First-principles data

- ScTe (P63/mmc, No. 194), -0.8% biaxial strain in the (0001) plane: r²SCAN+SOC V/N 25.2 A^3/atom [experiment: unstrained ScTe (P63/mmc): volume = 24.71 Å³/atom (293 K, diffraction)]
- Nb4CN3 (Amm2, No. 38): PBEsol V/N 10.8 A^3/atom
- Au4CuMg2 (I4/mmm, No. 139): r²SCAN V/N 17.7 A^3/atom
- GaCuSc2 (P4/mmm, No. 123): SG4 V/N 17.6 A^3/atom